Computed values

HgCr$_2$Se$_4$ (Fd$\bar{3}$m) | RPBE | enthalpy of formation -0.40 eV per atom
CsInTe$_2$ (C2/c) | revPBE | enthalpy of formation -0.78 eV per atom
L12 FePd$_3$ (Pm$\bar{3}$m) | rev-vdW-DF2 | enthalpy of formation -0.09 eV per atom; vs measured: formation enthalpy = -63.99 kJ/mol (high-temperature direct synthesis calorimetry)
Tl$_4$CdI$_6$ (P4/mnc) | r2SCAN+rVV10 | enthalpy of formation -0.74 eV per atom
BaMn2As2 (I4/mmm) | vdW-DF3-opt2 | enthalpy of formation -0.68 eV per atom
antifluorite Na$_2$O | DFT (PBE) | enthalpy of formation -1.20 eV per atom; vs measured: formation enthalpy = -414.22 kJ/mol (298.15 K)
B2 LaMg (Pm$\bar{3}$m) | vdW-DF-cx | enthalpy of formation -0.08 eV per atom; vs measured: formation enthalpy = -17.991 kJ/mol (298 K)
CdI2-type FeI$_2$ | BEEF-vdW | enthalpy of formation -0.14 eV per atom; vs measured: formation enthalpy = -118.1 kJ/mol (powder, 298.15 K, solution calorimetry in aqueous KBr and Br2)
geikielite (MgTiO$_3$) | revPBE+D3 | enthalpy of formation -2.93 eV per atom; vs measured: formation enthalpy = -1572 kJ/mol (powder, 298 K, quoted from thermochemical tables)
MnWO4 (P2/c) | revPBE | enthalpy of formation -1.85 eV per atom; vs measured: formation enthalpy = -1305 kJ/mol, or -2.254 eV/atom (monoclinic, 298 K)
K2Si4O9 (P63/m) | hybrid DFT (HSE06) | enthalpy of formation -2.73 eV per atom; vs measured: K2Si4O9 (P-1): formation enthalpy = -4310 kJ/mol (298 K, thermochemical tables)
Cr5Ge3 (I4/mcm) | rev-vdW-DF2 | enthalpy of formation 0.02 eV per atom
cubic BAs | r2SCAN+rVV10 | enthalpy of formation -0.12 eV per atom
LiBO2 (P21/c) | B3LYP | enthalpy of formation -2.65 eV per atom; vs measured: formation enthalpy = -1032.2 kJ/mol (298.15 K)
mixed-valence perovskite CsAuI$_3$ | r2SCANh | enthalpy of formation -0.86 eV per atom
Cd$_2$SnO$_4$ (Pbam) | hybrid DFT (HSE06) | enthalpy of formation -1.35 eV per atom